First-principles data

formula, space group, case, theory, remark, result, experiment
Sc₅Al, P6̄2m, -, DFT (PBEsol), -, electronic density of states near the Fermi level (within about 0.2 eV) 1.723 states/eV per atom, -
TiMo₃Si₈, Pm, -, DFT (PBEsol), -, average volume per atom 14.1 Å³ per atom, -
Pb3Sn2BeTe6, C2/m, -, MACE-MPA-0 (machine-learned potential), -, lowest Γ-point phonon frequency excluding acoustic modes (imaginary reported as negative) -281.0 1/cm, -
HgMgTe2, R3m, -, DFT (PBEsol), -, average volume per atom 34.0 Å³ per atom, -
La₂Ti₂O₅Se₂, I4/mmm, lattice parameters set to La₂Hf₂O₅Se₂ values, r2SCAN meta-GGA, -, average nearest-neighbour interatomic distance 2.249 angstrom; average distance from the Ti site to its 5 nearest neighbors 2.008 angstrom, -
Ti10PdPt, C2/m, -, HSE06 hybrid DFT, -, calculated band gap 0.00 eV, -
Sb₃GaN₄, P3m1, -, DFT-LDA, doubtful: it relaxed to a cell whose proportions differ from the given one's by over 8%, average volume per atom 17.5 Å³ per atom, -
NbS, P6̄m2, [11̄00] axis strained uniaxially by +0.75%, HSE06 hybrid DFT, -, average volume per atom 15.3 Å³ per atom, unstrained NbS (P-6m2): volume 15.55 Å³/atom (diffraction)
Sr₂AuSbO₆, C2/m, lattice parameters set to Sr₂AuBiO₆ values, r2SCAN meta-GGA, -, hole conductivity effective mass (directional harmonic mean) 3.273 m_e; Voigt–Reuss–Hill shear modulus 39.18 GPa; Hill-averaged Young's modulus 102.7 GPa; ν_VRH 0.311; isotropic aggregate VP 4.708 km s⁻¹, -
Sc₄PdAu₂Ga, R3̄m, -, HSE12s, -, electronic density of states near the Fermi level (within about 0.2 eV) 0.502 states/eV per atom, -
Ge₄SSe₂Te, P4/mmm, -, r2SCAN meta-GGA, -, average volume per atom 22.8 Å³ per atom, -
CoNiCu₄Al₄, Cm, under 3 GPa pressure, DFT (PBEsol), -, average volume per atom 12.7 Å³ per atom, -